Computed values

| Formula | Space group | System | Functional | Remark | Result | expt. |
|---|---|---|---|---|---|---|
| PaIr3 | Pm-3m | -1.2% biaxial strain in the (001) plane | PBEsol | - | volume 16.2 Å³/atom | unstrained PaIr3 (Pm-3m): volume 16.57 Å³/atom (diffraction) |
| Br2 Cl1 Cs1 Pb1 | P4/mmm, no. 123 | biaxially strained by +0.8% in the (100) plane | SevenNet-0+D3(BJ) (machine-learned potential) | - | volume 40.5 Å³/atom | - |
| Mn3 N1 Ni1 | P4/mmm, no. 123 | uniaxial strain ε = +0.5% along [110] | PBEsol | doubtful | mean transverse strain -0.172 % | - |
| Li6CoCl8 | Fm-3m | - | PBE | doubtful: the average over energy may be far from the value at the Fermi level itself, and can even change the other way | density of states within about 0.4 eV of the Fermi level 0.260 states/eV per atom; spin polarisation near the Fermi level -96.68 % | - |
| SnSi7 | P3m1 | - | GFN1-xTB (tight binding) | - | volume 23.0 Å³/atom | - |
| Li3 S2 Se1 | P4/mmm, no. 123 | - | revPBE+D3(BJ) | - | density of states within about 0.2 eV of the Fermi level 0.311 states/eV per atom | - |
| Nb4 P5 Ta1 | P6̄m2, no. 187 | - | PBE | - | density 7.343 g/cm³; mean distance to the nearest neighbour 2.544 Å; lattice constant a 3.328 Å; lattice constant c 16.68 Å; mean distance from the P site to its 6 nearest neighbours 2.544 Å | - |
| Ge1 Si4 | R3̄m, no. 166 | uniaxial strain ε = -0.75% along [11̄00] | optB88-vdW | - | volume 20.9 Å³/atom | - |
| Au1 Cu1 Sn2 | P3̄m1, no. 164 | uniaxial strain ε = +3.6% along [0001] | AM05+SOC | - | density of states within about 0.2 eV of the Fermi level 0.330 states/eV per atom; mean Fermi velocity 11.05 10⁵ m/s | - |
| ZrS2 | I-42d | - | AM05 | doubtful | hole mass (harmonic mean over directions) 1.819 m_e | - |
| HfW5N6 | P-31m | - | PET-OMat-S (machine-learned potential) | - | energy of formation -0.48 eV/atom | - |
| Ce1 Co2 La1 Si2 | P4mm, no. 99 | - | PBEsol | - | volume 18.3 Å³/atom | - |